DFT results

compound & symmetry & system & method & remark & calculated band gap [eV] & observed \\
\hline
MoF6 & Pnma & +1.5% uniaxial strain along [001] & TM & - & 4.02 & - \\
LaPdMnGe$_2$ & I$\bar{4}$m2 & uud spin arrangement & r2SCAN & - & 0.00 & - \\
Sr$_2$ZrSnO$_6$ & P4/mmm & - & evGW0@r²SCAN & - & 4.95 & - \\
Bi$_2$Te$_3$O$_{10}$ & C2/c & (001)-plane biaxial strain: -2.25% & HSE06 & - & 3.87 & - \\
orthorhombic-I HfO2 & Pbca & +4.5% shear strain between [001] and [010] & GLLB-SC & - & 7.40 & unstrained HfO2 (phase not stated): band gap 5.6 eV \\
C$_{28}$H$_{16}$S$_2$ & P2$_1$/c & pressure: 3 GPa & HSE06+D3(BJ) & - & 2.24 & - \\
C$_2$H$_{12}$B$_2$N$_2$ & P2$_1$/c & pressure: 2 GPa & r²SCAN+rVV10 & - & 6.60 & - \\
PbSrPBr & R3m & +0.5% uniaxial strain parallel to [1$\bar{1}$00] & r2SCAN & - & 1.71 & - \\
BaMgCu$_2$P$_2$ & P$\bar{3}$m1 & (10$\bar{1}$0)-plane biaxial strain: +3% & r²SCAN+D3(BJ) & - & 0.00 & - \\
NaAuCl$_4$ & C2/c & - & HSE06 & - & 2.91 & - \\
TiCoGe & P$\bar{6}$2m & pressure: 2.5 GPa & LDA & - & 0.00 & - \\
PbTi4O9 & C2 & on the lattice of PbGe4O9 & GW (G₀W₀@HSE06) & - & 5.18 & - \\
VNi$_5$Cu$_2$ & I4/mmm & (001)-plane biaxial strain: +1.2% & OFR2 & - & 0.00 & - \\
Sn$_7$S$_3$SeTe$_3$ & R3m & constrained to the Pb$_7$S$_3$SeTe$_3$ lattice & r2SCAN & doubtful: a control may not isolate what it is meant to, or may not be quite as described & 0.42 & - \\
Li$_2$SrGeSe$_4$ & I$\bar{4}$2m & pressure: 0.5 GPa & PBEsol & - & 1.11 & - \\
AlB2-type chromium diboride & - & (0001)-plane biaxial strain: -1.5% & vdW-DF-cx & - & 0.00 & unstrained CrB2 (P6/mmm): band gap 0 eV (a metal, no gap) \\
MnRuBr$_6$ & C2/m & (010) plane strained biaxially by -2.4%, remaining dimensions unchanged & PBEsol+DMFT & - & 0.33 & - \\
Cs$_2$BaPb$_2$Te$_4$ & C2/m & shear strain of +1.2% between the [001] and [010] directions & evGW0@r²SCAN & - & 1.61 & - \\
NiPtBi3 & P21/m & - & HISS+SOC & - & 0.00 & - \\
MgFeRh$_4$Al$_2$ & P4/mmm & - & r²SCAN+SOC & - & 0.00 & - \\
Sc$_2$Cu$_6$Ge & C2/m & +3% uniaxial strain parallel to [100] & AM05 & - & 0.00 & - \\
MgLaAlO4 & Aem2 & - & HSE06 & - & 4.15 & - \\
Au$_3$Sn & Fm$\bar{3}$m & - & HSEsol & - & 0.00 & - \\
Li$_3$NiO$_2$ & P4$_2$/mnm & - & N12-SX & - & 3.52 & - \\
NaLiZnS$_2$ & P3m1 & - & WC & - & 1.73 & NaLiZnS2 (alloy, P-3m1): band gap 3.41 eV (UV-Vis transmission) \\
bcc hafnium & - & - & MS-B86bl & - & 0.00 & Hf (hcp, P63/mmc): band gap 0 eV (a metal, no gap) \\
Ni$_2$IrPtCu$_2$Al$_2$ & P$\bar{4}$m2 & - & LDA & - & 0.00 & - \\
SbScO3 & R3m & - & HSE06 & - & 4.70 & - \\
Sn2TiO4 & P42/mbc & +1.5% biaxial strain in the (001) plane & r2SCAN & - & 1.31 & Sn2TiO4 (P42/mbc): optical gap 1.5 eV (roughly, the onset of the photovoltage, at an unstated temperature, by surface photovoltage spectroscopy, on a powder) \\
FeTi$_2$Si$_2$ & Immm & shear strain of +1.5% between the [001] and [010] directions & HSE06 & - & 0.00 & - \\
IrYF$_6$ & R$\bar{3}$ & - & LC-ωPBE & - & 10.61 & - \\
In$_2$Te$_3$ (indium(III) telluride) & Cmc2$_1$ & (001) plane strained biaxially by +1%, remaining dimensions unchanged & r²SCAN+D3(BJ) & - & 0.46 & unstrained In2Te3 (F-43m): band gap 1.2 eV \\